Computed values

crystal & space group & system & functional & remark & calculated band gap [eV] & experiment \\
\hline
Sc₂BaB₂O₇ & Cmcm & - & HSE06 & - & 6.5 & - \\
CdMgGe₂As₄ & C2 & C2 atomic arrangement & r2SCAN+D3(BJ) & - & 0.6 & - \\
Al₂Se₃S₂ & Cm & ε_[010] = +2%, uniaxial & vdW-DF-cx & - & 1.8 & - \\
PbHOBr & P63mc & - & HSE06 & - & 3.9 & - \\
In4PAsSb2 & Pmm2 & - & PBEsol & - & 0.0 & - \\
4H-SiC & P63mc & - & HSE06 & - & 3.2 & band gap 3.2 eV (4H, indirect) \\
GaBN₂ & R3m & - & DSH & - & 4.7 & - \\
HgCdSeTe & Pmn21 & - & HSE06 & - & 0.4 & - \\
C₁₃H₁₀N₄O₅ & C2 & pressurized to 0.5 GPa & r2SCAN+D3(BJ) & - & 2.0 & - \\
AlScGa₂O₆ & C2/m & - & HSE06 & - & 3.6 & - \\
HfCaK₂Se₄ & P2/m & - & HSE06 & - & 1.8 & - \\
GaIn₂Te₂S & P4mm & pressurized to 4 GPa & HSE06+D3(BJ) & - & 0.0 & - \\
strontium zinc oxide & Cmcm & - & r2SCAN+D3(BJ) & - & 2.7 & SrZnO2 (Pnma): band gap 3.95 eV (nanostructure, optical absorption edge) \\
Sn₂Ru₃Nb₂ & R3m & - & PBEsol & doubtful: the gap is so narrow that the bands may be crossed or inverted & 0.1 & - \\
Na2MgH4 & I4/mmm & - & HSE06 & - & 4.5 & - \\
V2MoSe4Te2 & P-6m2 & - & HSEsol & - & 0.0 & - \\